Calculated properties

tetragonal MgO₂Zn [No. 123], (110) plane strained biaxially by +1.6% by GW (G0W0 from PBE) → calculated E_g (direct) 4.335 eV; vs lab value: MgO2Zn (alloy, P63mc): band gap = 4.5 eV (film)
tetragonal Cd₂S₃Zn [No. 119] by HSE06@PBE → calculated E_g (direct) 2.313 eV
LiBGeO4 [I-4] by GW (G0W0 from PBE) → calculated E_g (direct) 7.791 eV
tetragonal Al₂InN₃ [No. 119], (001) plane strained biaxially by -4.5% by LDA → calculated E_g (direct) 1.779 eV
rocksalt BaS [No. 225], (001) plane strained biaxially by -1% by HSE06 → calculated E_g (direct) 3.180 eV; vs lab value: unstrained BaS (NaCl type, Fm-3m): smallest direct gap = 3.94 eV (single crystal, 2 K, direct gap at X point)
wurtzite ZnS [P63mc], +2.4% uniaxial strain along [0001], other dimensions held by PBE → calculated E_g (direct) 1.898 eV; vs lab value: unstrained ZnS (2H, P63mc): band gap = 3.91 eV (2 K, gap at Gamma)
BN [F-43m], -1% biaxial strain in the (111) plane by LDA → calculated E_g (direct) 8.665 eV; vs lab value: BN (hexagonal (h-BN), P63/mmc): smallest direct gap = 6.45 eV (film, doped, 300 K, photocurrent excitation spectroscopy)
wurtzite GaN [P63mc], at 4 GPa by PBE0@PBE → calculated E_g (direct) 4.031 eV; vs lab value: GaN (2H, P63mc) at ambient pressure: band gap = 3.39 eV (300 K)
trigonal N₂SiZn [No. 156], (0001) plane strained biaxially by -2% by PBEsol → calculated E_g (direct) 0.891 eV
rock-salt SrS [Fm-3m], +2.4% uniaxial strain along [111] by GW (G0W0 from PBE) → calculated E_g (direct) 4.374 eV; vs lab value: unstrained SrS (NaCl structure, Fm-3m): smallest direct gap = 4.83 eV (2 K, at X)
tetragonal HfSe₄Si [No. 141] by PBE0@PBE → calculated E_g (direct) 2.502 eV
antifluorite K₂Te by HSE06@PBE → calculated E_g (direct) 3.027 eV